Calculated properties

formula & space group & system & method & calculated band gap E_g [eV] & experimental value \\
\hline
Al5BN6 & P3m1 & - & GW (G₀W₀@PBE) & 5.73 & - \\
Ge4S2SeTe & Pm, no. 6 & (001) biaxial strain, ε = +1% & GW (G₀W₀@PBEsol) & 1.00 & - \\
InScN2 & P3m1, no. 156 & ordering with P3m1 symmetry, 12% of pairs unlike & PBE0 & 1.95 & - \\
MgB2ZrO6 & R-3, no. 148 & - & HSE06@PBE & 6.37 & - \\
Zn2PCl & P3m1, no. 156 & (0001) biaxial strain, ε = +1% & HSE06 & 0.47 & - \\
MoO2Br2 & Cc, no. 9 & sheared by +1.5% between the [001] and [010] axes & r²SCAN & 1.29 & - \\
PTaO4 & Cmmm & - & optB86b-vdW & 0.00 & - \\
CdSnSe2 & P4mm, no. 99 & - & PW91 & 0.00 & - \\
Al8C3Si3 & C2/m & - & r²SCAN & 0.00 & - \\
Nb3WO8 & Cmmm, no. 65 & pressure: 6 GPa & PBEsol & 0.00 & - \\
tetragonal KNbO3 & - & - & GW (G₀W₀@PBE) & 2.74 & - \\
Ni2Al5 & R-3m, no. 166 & (0001) biaxial strain, ε = +0.8% & LDA & 0.00 & - \\
ZrTa2C3 & P-3m1, no. 164 & - & LDA & 0.00 & - \\
Ga2AlN3 & Imm2 & - & PBE+D3(BJ) & 2.46 & Ga2AlN3 (alloy, P63mc): band gap = 4.09 eV (film, photoluminescence peak) \\
Pb2ZrHfO6 & P4/mmm, no. 123 & - & PBE & 2.37 & - \\
cubic CsGeI3 & - & lattice fixed to that of RbGeI3 & HSE06 & 0.50 & unstrained CsGeI3 (R3m): band gap = 1.6 eV \\
CaLaAlO4 & I4mm, no. 107 & lattice fixed to that of SrLaAlO4 & PBEsol & 3.03 & - \\
WGePbO6 & P2, no. 3 & - & PBE & 3.39 & - \\
InBSb2 & P-4m2, no. 115 & (100) biaxial strain, ε = +3% & revTPSS & 0.00 & - \\
WS2 & P-3m1, no. 164 & pressure: 3 GPa & vdW-DF & 0.00 & WS2 (P63/mmc) at ambient pressure: band gap = 1.4 eV (indirect, bulk) \\
GeSi4C5 & P3m1, no. 156 & - & PBE0 & 3.02 & - \\
HgGa2S4 & Ama2 & - & PBE+D3 & 0.70 & HgGa2S4 (I-4): band gap = 2.84 eV (300 K, same data interpreted as direct gap, unpolarized, optical measurements) \\
ZrGeO4 & Cmmm, no. 65 & - & GW (G₀W₀@PBEsol) & 2.93 & - \\
Zr4TiO10 & Immm, no. 71 & - & PBE0+D3(BJ)-ATM & 4.17 & Zr0.8Ti0.2O2 (alloy, tetragonal, P42/nmc): band gap = 3.68 eV (film, photocurrent spectroscopy) \\
CuInO2 & R3m, no. 160 & - & HSE06 & 0.00 & - \\
Y2ScInN4 & P2/m, no. 10 & - & GW (G₀W₀@PBE) & 1.47 & - \\
Na3Ag2 & P4/mmm, no. 123 & sheared by +4.5% between the [100] and [001] axes & PBE & 0.00 & - \\
ZrS2 & - & sheet, on the lattice of SnS2 & LDA & 0.99 & - \\
WHfSSe3 & P3m1 & - & optB88-vdW & 0.00 & - \\
Ti2WMoSi4 & Pm, no. 6 & - & RPBE & 0.00 & - \\
γ-Zn3P2O8 & P2_1/c, no. 14 & sheared by +4.5% between the [001] and [010] axes & HSE06 & 5.57 & - \\
Ta2O5 & Cmmm & +1.5% biaxial strain in the (001) plane & WC & 2.11 & unstrained Ta2O5 (phase not stated): band gap = 4.2 eV (300 K) \\